First-principles data

Formula; Symmetry; System; Theory; Result; expt.
Al2S3; Cc, monoclinic; -; GGA-PBEsol; "G_Hill 23.95 GPa; E_VRH 58.01 GPa; VRH Poisson's ratio 0.211; longitudinal wave speed cL in a polycrystal 5.277 km/s; S-wave velocity of the polycrystalline material 3.193 km/s"; -
Sr4Te3Se; Pm-3m, cubic; -; GGA-PBEsol; "G_Hill 23.15 GPa; E_VRH 57.59 GPa; ω_max(Γ) of the simulation cell 140.7 cm^-1; ΔH_mix relative to SrSe (Fm-3m) and SrTe (Fm-3m) 28.02 meV per atom; VRH Poisson's ratio 0.244; longitudinal wave speed cL in a polycrystal 3.751 km/s"; -
In2GaAlSb4; P-42m; -; LDA; "G_Hill 26.42 GPa; E_VRH 67.67 GPa; second-order elastic constant C11 76.03 GPa; second-order elastic constant C12 39.30 GPa; second-order elastic constant C13 39.23 GPa"; -
ScMg; Pm-3m, cubic; lattice parameters set to ScAg values; PET-MAD-S 1.6 (machine-learned potential); "G_Hill 41.14 GPa; E_VRH 105.5 GPa; second-order elastic constant C11 101.9 GPa; second-order elastic constant C12 69.65 GPa; second-order elastic constant C44 75.53 GPa; VRH Poisson's ratio 0.281"; -
AgAl6; R-3, rhombohedral; -; PET-MAD-S 1.6 (machine-learned potential); "G_Hill 40.27 GPa; E_VRH 105.4 GPa; second-order elastic constant C11 146.4 GPa; second-order elastic constant C12 67.93 GPa; second-order elastic constant C13 61.34 GPa; second-order elastic constant C33 151.7 GPa"; -
Ti3Ru2Al; P4/mmm; -; PET-OMat-S (machine-learned potential); "G_Hill 69.79 GPa; E_VRH 183.3 GPa; second-order elastic constant C11 258.2 GPa; second-order elastic constant C12 126.8 GPa; second-order elastic constant C13 129.8 GPa; second-order elastic constant C33 196.2 GPa"; -
BaTiF6; R-3m, rhombohedral; -; r²SCAN; "G_Hill 27.58 GPa; E_VRH 71.62 GPa; second-order elastic constant C11 107.4 GPa; second-order elastic constant C12 44.01 GPa; second-order elastic constant C13 27.29 GPa"; -
NaTlO2; R-3m, rhombohedral; -; GGA-PBEsol; "G_Hill 42.01 GPa; E_VRH 108.1 GPa; second-order elastic constant C11 170.4 GPa; second-order elastic constant C12 74.05 GPa; second-order elastic constant C13 44.64 GPa"; -
HfSTe; F-43m, cubic; -; GGA-PBEsol; "G_Hill 19.46 GPa; E_VRH 50.22 GPa; second-order elastic constant C11 62.46 GPa; second-order elastic constant C12 28.69 GPa; second-order elastic constant C44 21.40 GPa; VRH Poisson's ratio 0.290"; -
cubic BAs; -; at p = 12 GPa; GGA-PBEsol; "G_Hill 141.4 GPa; E_VRH 339.2 GPa; second-order elastic constant C11 332.5 GPa; second-order elastic constant C12 116.1 GPa; second-order elastic constant C44 169.1 GPa"; "BAs (F-43m) at ambient pressure: C12 76 GPa (single crystal, 295 K, picosecond interferometry), C44 173 GPa (single crystal, 295 K, picosecond interferometry); BAs (cubic, F-43m) at ambient pressure: shear modulus 128 GPa, Young's modulus 388 GPa (single crystal); BAs (zinc blende, F-43m) at ambient pressure: C11 285 GPa (single crystal, surface acoustic waves and picosecond ultrasonics)"
Cs2HgO2; I4/mmm, tetragonal; -; PET-OMAD-S (machine-learned potential); "G_Hill 9.84 GPa; E_VRH 25.97 GPa; second-order elastic constant C11 30.34 GPa; second-order elastic constant C12 15.34 GPa; second-order elastic constant C13 20.00 GPa; second-order elastic constant C33 55.51 GPa"; -
TaMoN2; P63/mmc, hexagonal; -; PET-OMat-S (machine-learned potential); "G_Hill 240.8 GPa; E_VRH 589.5 GPa; second-order elastic constant C11 628.1 GPa; second-order elastic constant C12 218.1 GPa; second-order elastic constant C13 180.3 GPa; second-order elastic constant C33 803.8 GPa"; -
2H-ZnS; -; -; LDA+U; "G_Hill 38.56 GPa; E_VRH 100.8 GPa; second-order elastic constant C11 142.0 GPa; second-order elastic constant C12 65.90 GPa; second-order elastic constant C13 50.58 GPa"; shear modulus 33.3 GPa (single crystal), Young's modulus 87.3 GPa (single crystal), C11 122 GPa (single crystal, ultrasonic), C12 59 GPa (single crystal, ultrasonic), C13 50.9 GPa
Cs2RbI3; P-3m1, trigonal; -; LDA; "G_Hill 10.07 GPa; E_VRH 25.32 GPa; ω_max(Γ) of the simulation cell 76.15 cm^-1; ΔH_mix relative to CsI (Pm-3m) and RbI (Pm-3m) 4.043 meV per atom; VRH Poisson's ratio 0.258; longitudinal wave speed cL in a polycrystal 2.529 km/s"; -
Zn2SSe; P-4m2, tetragonal; -; GGA-PBEsol; "G_Hill 31.32 GPa; E_VRH 82.10 GPa; second-order elastic constant C11 122.9 GPa; second-order elastic constant C12 34.91 GPa; second-order elastic constant C13 59.44 GPa"; -
SiGe; P-3m1; -; GGA-PBEsol; "G_Hill 53.07 GPa; E_VRH 130.7 GPa; second-order elastic constant C11 159.3 GPa; second-order elastic constant C12 49.97 GPa; second-order elastic constant C13 31.52 GPa; second-order elastic constant C33 185.6 GPa"; -